Simulation summary

[DFT (r2SCAN)] CSe2 [P42/mnm], at 3 GPa (remark: doubtful): hole conductivity effective mass (directional harmonic mean) = 0.573 m_e
[PET-MAD-S 1.6 (machine-learned potential)] TaV2C2 [Immm]: minimum optical phonon frequency ω_min at the Γ point (imaginary modes negative) = 114.0 cm⁻¹
[r²SCAN+D3(BJ)] NbMo3Se7Te [P3m1], +2% biaxial strain in the (0001) plane: lattice strain Δd/d_0 of the (0001) planes = -0.784 %
[HSE12] ordered GeSe0.25Te0.75 [Cm], -3.6% (001) biaxial strain, out-of-plane dimension fixed: calculated electronic band gap = 0.55 eV
[r²SCAN+D4] C16H15 [P-1] (remark: doubtful: the cell isn't fully relaxed): enthalpy of formation = -0.09 eV atom⁻¹
[LAK] TlSrBa2O [P4/mmm]: average DOS within approximately ±0.2 eV of the Fermi level = 0.657 states/eV per atom
[DFT (PBEsol)] ordered Hg0.5Zn0.5Se0.5Te0.5 [Pmm2]: VRH shear modulus G = 18.45 GPa, polycrystalline Young's modulus (Hill) = 49.42 GPa, Voigt-Reuss-Hill Poisson ratio ν_VRH = 0.339, isotropic aggregate V_P = 3.302 km s⁻¹, polycrystalline transverse sound velocity = 1.629 km s⁻¹, Θ_D (elastic) = 178.9 K
[DFT-LDA] palmierite-type Ba3Nb2O8 [R-3m]: calculated smallest valence-to-conduction band gap at the same k-point = 4.581 eV
[DFT-LDA] CuPt5P [P4/mmm], ε_[100] = +1.2%, uniaxial: mean atomic volume = 14.5 Å³ per atom
[MACE-MPA-0 (machine-learned potential)] BaCaNi2Si2 [P4mm] (remark: doubtful: it relaxed to a cell whose proportions differ from the given one's by over 8%): mean atomic volume = 22.9 Å³ per atom
[r²SCAN+rVV10] InPd4 [Imma]: mean atomic volume = 15.8 Å³ per atom
[SevenNet-l3i5 (machine-learned potential)] VIrRhCo [Pmmm]: B_0 = 244 GPa
[hybrid DFT (HSE06)] Mg4IrPtAl2 [P-6m2], +2% biaxial strain in the (0001) plane, other dimensions held (remark: doubtful): E(ε) − E(0) = 11.62 meV atom⁻¹
[DFT (PBEsol)] W3CrV8 [C2/m]: cell length a = 8.633 Å, cell parameter along the b axis = 6.011 Å, c-axis length = 6.606 Å, mass density = 10.36 g/cm3, avg. NN distance r_NN = 2.535 Å, ∠(a, c) of the conventional cell = 108.9 °
[DFT (PBEsol)] MnFe2Pd2Ni7 [Pmm2], -3% biaxial strain in the (001) plane (remark: doubtful): E(ε) − E(0) = 19.09 meV atom⁻¹
[CHGNet 0.3.0+D3(BJ) (machine-learned potential)] C12H8AgN5O3 [C2], under 6 GPa pressure: mean atomic volume = 8.4 Å³ per atom [experiment: C12H8AgN5O3 (C2) at ambient pressure: volume = 11.46 Å³/atom (293 K, diffraction)]